When tetragonal trinickel boride [I-42m] is calculated with MACE-MPA-0 (machine-learned potential), the bulk modulus B is 237 GPa.
When orthorhombic Al<sub>6</sub>Co<sub>5</sub>Pt [Cmmm] is calculated with DFT-PBEsol, the bulk modulus B is 192 GPa.
We ran DFT-PBEsol on orthorhombic RuS<sub>3</sub>Yb [Pnma] and found that its bulk modulus B is 100 GPa.
We ran DFT-r2SCAN on orthorhombic AgGe<sub>2</sub>P<sub>3</sub> [Imm2] and found that its bulk modulus B is 78 GPa.
We ran HSE03 on tetragonal AuPd<sub>5</sub> [P4/mmm] and found that its bulk modulus B is 169 GPa.
We ran PET-MAD-S 1.6 (machine-learned potential) on tetragonal BaCl<sub>4</sub>Sn [P4/mmm] and found that its bulk modulus B is 38 GPa.
When monoclinic CoGeZr<sub>2</sub> [P2<sub>1</sub>/m] is calculated with PET-OMat-S (machine-learned potential), the bulk modulus B is 130 GPa.
When tetragonal MgTa<sub>8</sub> [I4/mmm] is calculated with PET-OMAD-S (machine-learned potential), the bulk modulus B is 155 GPa.
When orthorhombic NiRu<sub>2</sub> [Cmcm] is calculated with DFT-r2SCAN, the bulk modulus B is 294 GPa.
We ran DFT-HSE06 on D022 TiAl3 [I4/mmm] and found that its bulk modulus B is 115 GPa. Measurements on TiAl3 (I4/mmm) find a bulk modulus of 97 GPa (ultrasonic pulse echo).
When tetragonal BeN<sub>2</sub>Pb [I-42d] (on the lattice of BeGeN2) is calculated with DFT-PBEsol, the bulk modulus B is 361 GPa.
We ran DFT-PBEsol on Al5Ga3P4As4 [Cm] and found that its bulk modulus B is 71 GPa.